According to r²SCAN, YTaNi2Sn2 [R3m] has a calculated smallest direct gap of 0.944 eV.

According to HSE06+D3, SbNS2F6 [C2/m] (P = 1 GPa) has a calculated smallest direct gap of 3.576 eV.

At the BLYP+D3 level, In4Al3P5As2 [R3m] shows a calculated smallest direct gap of 1.067 eV.

At the evGW0@r²SCAN level, Ga8As7Sb [I-42m] shows a calculated smallest direct gap of 1.400 eV.

At the HSE06 level, Ga4AlAsP4 [Imm2] shows a calculated smallest direct gap of 2.212 eV.

As measured, GaAs (cubic, F-43m) has a band gap of 1.42 eV (direct). According to MN15, 2H-gallium monoarsenide has a calculated smallest direct gap of 2.686 eV.

At the rVV10 level, As2Se3S [Cm] (cell parameters taken from Sb2Se3S) shows a calculated smallest direct gap of 0.535 eV.

According to rev-vdW-DF2, Sr2Pb4O4BrCl3 [P1] (-3% biaxial strain parallel to (001)) has a calculated smallest direct gap of 2.306 eV.

At the r²SCAN level, AgAl3P2Se2 [P-4m2] shows a calculated smallest direct gap of 1.738 eV.

According to DD-RSH-CAM, BaSrCa4P2As2 [I4mm] has a calculated smallest direct gap of 2.691 eV.

According to HSE12s, CsNa2P [R3m] (cell parameters taken from CsNa2As) has a calculated smallest direct gap of 0.587 eV.

According to DD-r²SCANH, PbZrO3 [Amm2] (+1.5% uniaxial strain along [001], other dimensions held) has a calculated smallest direct gap of 4.622 eV.

According to DD-RSH-CAM, C5H5ClIAs [P21/m] (at 3 GPa) has a calculated smallest direct gap of 3.782 eV.

In experiments on ZnTe (cubic, F-43m), the band gap is 2.26 eV (300 K). According to r²SCAN, ZnTe [P63/mmc] (started as P63/mmc) (remark: doubtful: it relaxed to a cell whose proportions differ from the given one's by over 8%) has a calculated smallest direct gap of 0.311 eV.

According to LDA, Sn2Ge3SSe4 [R3m] ((10-10) in-plane biaxial strain of +2.4%, no out-of-plane cell relaxation) has a calculated smallest direct gap of 0.456 eV.

According to HSE06+D3, C10H6Te2 [P-1] has a calculated smallest direct gap of 2.912 eV and a harmonic average of the effective mass of holes over crystal directions of 2.228 m0.

At the HISS level, delafossite CuInO2 [R-3m] (+1.5% shear strain between [1-100] and [11-20]) shows a calculated smallest direct gap of 3.684 eV, a ΔE vs. the undeformed cell of 0.596 meV atom⁻¹ and a shearing stress of 0.943 GPa.

As measured, InGaP2 (alloy, F-43m) has a band gap of 1.9 eV (295 K). At the HSE06 level, InGaP2 [P3m1] shows a calculated smallest direct gap of 1.460 eV.

According to rev-vdW-DF2, C26H10N4Te4 [P-1] (remark: doubtful: the gap is so narrow that the bands may be crossed or inverted) has a calculated smallest direct gap of 0.176 eV.

According to HSE06+D3, C12H12Te4 [C2/m] (P = 4.5 GPa) has a calculated smallest direct gap of 0.771 eV.

At the r²SCAN level, HfSSe [P6_3mc] shows a calculated smallest direct gap of 1.895 eV.

According to HSE06+D3(BJ), Al7PAs6 [R3m] (+2% biaxial strain parallel to (0001)) has a calculated smallest direct gap of 2.410 eV.

According to HSE06, Zn2PAs3 [Cmc2_1] has a calculated smallest direct gap of 1.218 eV.

According to r²SCAN, CaSr2PdO5 [Immm] (remark: doubtful: the gap is so narrow that the bands may be crossed or inverted) has a calculated smallest direct gap of 0.735 eV.